DFT results

* VMgO3 (#63), +0.8% biaxial strain in the (100) plane: GGA-PBEsol frequency of the lowest Γ-point optical mode (negative values denote imaginary frequencies) 95.72 1/cm
* TaB2 (#59): BEEF-vdW electronic DOS in a window of about ±0.2 eV centered on the Fermi energy 0.487 states/eV per atom, G_VRH 161.4 GPa, Hill-averaged Young's modulus 398.8 GPa, Poisson's ratio (Hill) 0.235, longitudinal sound speed in the polycrystalline material 6.615 km/s, transverse acoustic velocity vT in polycrystalline form 3.892 km/s; vs experiment: TaB2 (P6/mmm): shear modulus 228 GPa (powder), Young's modulus 551 GPa
* NiCoZrSi2 (#119), +2% uniaxial strain along [001], other dimensions held: HISS net spin moment 0.3 μB/atom
* SrPdO3 (P63mc): r²SCAN electron effective mass m* 1.74 mₑ
* AuK2Cl4 (#123): GGA-PBEsol single-crystal elastic constant C44 6.84 GPa, maximum phonon frequency at Γ (simulation cell) 277.1 1/cm, Poisson's ratio (Hill) 0.265, longitudinal sound speed in the polycrystalline material 2.642 km/s, transverse acoustic velocity vT in polycrystalline form 1.493 km/s, Debye temperature derived from elastic moduli 161.2 K
* Ga2Cd6N (#225): LDA cell volume per atom 18 Å^3/atom
* CsRb2MgCl5 (Immm), on the lattice of CsRb2MgBr5: PBE0 calculated band gap 6.2 eV
* Mg3SSe2 (#71), +2% biaxial strain in the (001) plane, other dimensions held: LDA elastic strain energy 7.900 meV atom⁻¹, mean in-plane normal stress in the tension-positive convention 3.163 GPa